Co3NiSi8 (R-3m) was studied in GGA-PBE, where its average volume per atom equals 13 Å3/atom.
ordered Al$_{2}$Hf$_{0.5}$Ti$_{0.5}$O$_{5}$ (Amm2) was studied in GGA-PBEsol, where its average volume per atom equals 11 Å3/atom.
A sheet of MoSe2 was studied in GFN1-xTB (tight binding), where its calculated band-gap energy equals 1.3 eV.
Within GGA-PBEsol, CrTiN2 (P63/mmc) is found to have a net magnetization of 0.5 μ_B/atom.
BFN (Amm2) (antiferromagnetic order between adjacent (001) planes) was studied in GGA-PBEsol, where its net magnetization equals 0.0 μ_B/atom.
Within r²SCAN, Au$_{2}$LiSb$_{2}$ (I4/mmm) (at a pressure of 1.5 GPa) is found to have an average DOS within approximately ±0.2 eV of the Fermi level of 0.226 states/eV per atom.
SnZrBa$_{2}$O$_{6}$ (P4/mmm) (lattice fixed to that of Pb$_{2}$ZrSnO$_{6}$) was studied in HSE06@PBE, where its calculated direct gap E$_{g}$,dir equals 5.394 eV. As measured, unstrained BaZr0.5Sn0.5O3 (alloy, Pm-3m) has a band gap of 4.2 eV (UV-vis diffuse reflectance at room temperature).
NiSnS3 (R3m) was studied in vdW-DF-C09, where its average volume per atom equals 18 Å3/atom.
An atomically thin sheet of MoSSe was studied in optB88-vdW, where its calculated direct gap E$_{g}$,dir equals 1.527 eV.
NbNiSi4 (R-3m) was studied in PET-OMat-S (machine-learned potential), where its shear modulus (VRH average) equals 68.46 GPa, its aggregate Young's modulus Y (VRH) equals 176.4 GPa, its C$_{11}$ equals 211.1 GPa, its C$_{12}$ equals 109.8 GPa, its C$_{13}$ equals 82.56 GPa and its C$_{33}$ equals 279.6 GPa.
VTi$_{3}$O$_{8}$ (Cm) ((001) plane strained biaxially by -1%) was studied in MACE-MPA-0+D3(BJ) (machine-learned potential), where its average volume per atom equals 12 Å3/atom.
GeSi7 (Amm2) (+0.5% biaxial strain in the (100) plane) was studied in PBE0, where its calculated band-gap energy equals 1.8 eV.
Within PBE+U, Ba4VRe2O12 (R-3m) is found to have a maximum local spin moment of 2.270 μB.
ordered HfS$_{1.75}$Se$_{0.25}$ (Pm) was studied in GGA-PBE (remark: doubtful: it includes the strain energy of another functional's geometry), where its formation energy per atom equals -1.6 eV/atom.
ordered CdS$_{0.5}$Se$_{0.5}$ (R3m) was studied in GGA-PBE, where its calculated direct gap E$_{g}$,dir equals 0.723 eV.
ordered In$_{0.5}$Ga$_{0.5}$Se (P4/mmm) ((001) plane strained biaxially by +3%) was studied in PET-OMAD-S (machine-learned potential) (remark: without LO-TO splitting), where its ω$_{max}$(Γ) equals 177 cm^-1.
AlYLa$_{2}$O$_{6}$ (R$\bar{3}$) was studied in LDA, where its Debye temperature from elastic constants equals 388.9 K.
LiLaZn4Ge4 (P4mm) was studied in GGA-PBE, where its average DOS within approximately ±0.2 eV of the Fermi level equals 0.192 states/eV per atom.
Within GGA-PBE, Ti$_{3}$NbO$_{8}$ (C2/m) is found to have a shortest bond length from Nb to its first coordination sphere of 2.001 Å and a longest center-to-vertex distance in the Nb coordination polyhedron of 2.023 Å.
Within MACE-MPA-0+D3(BJ) (machine-learned potential), alpha-TiNBr (Pmmn) (-3% uniaxial strain along [001]) is found to have a softest optical mode frequency at q = 0 (negative if unstable) of 78.27 cm^-1.
Within WC, Al$_{2}$Ru$_{4}$NbTi (P4/mmm) ((001) plane strained biaxially by -2%) is found to have an average DOS within approximately ±0.2 eV of the Fermi level of 0.580 states/eV per atom.
An atomically thin sheet of molybdenum(IV) sulfide (under an in-plane biaxial strain of +0.5%) was studied in HSE, where its calculated band-gap energy equals 2.2 eV.
LiFe6In3Sb3 (P-6m2) was studied in SevenNet-0 (machine-learned potential), where its average volume per atom equals 17 Å3/atom.
Within GGA-PBEsol, ordered AlP$_{0.5}$As$_{0.5}$ (R3m) (+3% [0001] uniaxial strain, lateral dimensions fixed) is found to have a mean nearest-neighbour distance of 2.423 Å, a shortest bond length from As to its first coordination sphere of 2.451 Å and a longest center-to-vertex distance in the As coordination polyhedron of 2.505 Å.